Computed values

At the DFT-PBE level, copper gallium bismuth iodide (CuGaBiI) (P6$_3$mc) shows a density of 6.184 g/cc, an average nearest-neighbour interatomic distance of 2.606 Å, a length of lattice vector a of 5.018 Å, a lattice constant c of 11.55 Å and a mean Cu-site bond distance (CN = 4) of 2.722 Å.
According to DFT (LDA), wurtzite InAs (P63mc) has a mean atomic volume of 28 A^3/atom. Experimentally, InAs (F-43m) has a volume of 27.79 Å³/atom (diffraction).
According to DFT-PBE, tantalum niobium oxide (TaNb$_3$O$_8$) (Cmmm) (-1% biaxial strain in the (001) plane) (remark: doubtful) has a strain energy of 2.123 meV/atom.
At the DFT-PBE level, GaI$_3$O$_9$ (P6$_3$) (+1.2% biaxial strain in the (0001) plane) (remark: doubtful) shows a m$_h$* (harmonic average over directions) of 7.672 m_e.
At the PET-OMat-S (machine-learned potential) level, Ta2WMoP4 (P3m1) shows a stiffness matrix element C44 of 182.9 GPa, a Poisson's ratio (Hill) of 0.236, a v$_L$ (polycrystal) of 6.070 km/s, a transverse elastic wave velocity in the polycrystal of 3.568 km/s and a θ$_D$ from elastic constants of 475.0 K.
At the DFT-PBE level, carborundum (SiC) (P-6m2) shows a mean atomic volume of 9 A^3/atom. Measurements on SiC (R3m) find a volume of 10.33 Å³/atom (diffraction).
According to DFT (LDA), CaMg$_2$AsBi (P3m1) has a ΔE$_f$ of -0.8 eV atom⁻¹.
At the DFT-PBEsol level, barium strontium titanium oxide (Ba$_2$SrTi$_3$O$_9$) (Cmm2) (-3.6% biaxial strain in the (010) plane) shows a calculated energy band gap of 1.7 eV.
According to DFT-r2SCAN, the Lu-Y-Zr-Ta compound LuYZrTa (Pmm2) (at 8 GPa) has a mean density of states in a window of roughly ±0.2 eV centred on E$_F$ of 0.841 states/eV per atom and a mean Fermi velocity ⟨v$_F$⟩ of 2.867 10⁵ m/s.
According to DFT-PBEsol, B-gadolinium(III) oxide (-3.6% biaxial strain in the (001) plane, other dimensions held) has an average nearest-neighbour interatomic distance of 2.217 Å, a smallest first-neighbour distance of gadolinium of 2.149 Å and a d$_{max}$ from Gd to its first coordination shell of 2.635 Å.
At the Tersoff (force field) level, Ge$_{13}$Si$_3$ (Cm) (-1.5% uniaxial strain along [010]) shows a mean atomic volume of 22 A^3/atom.
According to DFT-PBE, W3MoO12 (P4) (-3% uniaxial strain along [001]) has a calculated minimum direct band gap of 0.433 eV.
At the DFT-r2SCAN level, barium magnesium vanadium oxide (Ba$_3$MgVO$_6$) (C2/c) shows a magnetic moment of 0.0 μB per atom.
At the DFT-PBEsol level, indium gallium aluminum phosphide (InGaAlP$_3$) (Cm) shows a m$_h$* (harmonic average over directions) of 0.253 m_e, a G$_{Hill}$ of 42.56 GPa, a Young's modulus (Voigt–Reuss–Hill average) of 108.2 GPa, a Poisson's ratio (Hill) of 0.271 and an empirical-model Hv of 6.426 GPa.
At the MACE-MPA-0 (machine-learned potential) level, Si$_{11}$C (Pm) shows a mean atomic volume of 19 A^3/atom.
According to DFT-r2SCAN, hexagonal moly disilicide (+3% biaxial strain in the (0001) plane, other dimensions held) (remark: without LO-TO splitting) has a maximum zone-center phonon frequency (no LO-TO splitting) of 396 1/cm. Measurements on unstrained MoSi2 (I4/mmm) find a highest zone-centre phonon of 440 cm⁻¹ (Raman scattering).
At the DFT-PBE level, yttrium scandium indium nitride (Y$_2$ScInN$_4$) (I4/mmm) (+2% biaxial strain in the (110) plane) shows a length of lattice vector a of 4.792 Å, a lattice constant c of 9.781 Å, a density of 5.822 g/cc, an average nearest-neighbour interatomic distance of 2.350 Å, a smallest first-neighbour distance of indium of 2.396 Å and a d$_{max}$ from In to its first coordination shell of 2.623 Å.
According to DFT-r2SCAN, KRb3Ni2O4 (Amm2) (-1.2% biaxial strain in the (001) plane) has a magnetic moment of 0.4 μB per atom.
According to DFT-PBE, tantalum niobium nitride (TaNb$_6$N$_7$) (P-6m2) (-2.4% biaxial strain in the (0001) plane) has a length of lattice vector a of 2.888 Å, a lattice constant c of 20.39 Å, a density of 9.435 g/cc, an average nearest-neighbour interatomic distance of 2.212 Å, a smallest first-neighbour distance of niobium of 2.212 Å and a d$_{max}$ from Nb to its first coordination shell of 2.220 Å.
At the PBE+D3(BJ) level, TeSe$_5$ (P1) shows a relative energy taking the C2 atomic ordering with 33% unlike-species pairs as zero of -7.217 meV/atom.
At the revPBE level, Li$_4$AsH (I4$_1$/a) (-1.5% uniaxial strain along [001]) shows a m$_h$* (harmonic average over directions) of 0.997 m_e, a strain energy of 0.119 meV/atom and a uniaxial tensile stress (negative in compression) of -0.915 GPa.
According to SCAN, sodium lanthanum hafnium oxide (NaLaHf$_2$O$_6$) (Amm2) (remark: doubtful: it includes the strain energy of another functional's geometry) has a ΔE$_f$ of -3.6 eV atom⁻¹.
According to DFT-PBEsol, EuSrVO4 (I4mm) (+2% uniaxial strain along [100], other dimensions held) (remark: doubtful) has a mean density of states in a window of roughly ±0.2 eV centred on E$_F$ of 0.806 states/eV per atom and a spin polarisation in the vicinity of the Fermi level of 92.20 %.
According to DFT-PBEsol, the W-Mo-Co compound WMoCo$_6$ (P-6m2) has a mean density of states in a window of roughly ±0.2 eV centred on E$_F$ of 0.797 states/eV per atom, a spin polarisation in the vicinity of the Fermi level of -2.93 % and a maximum atom-resolved spin moment of 0.289 μ_B.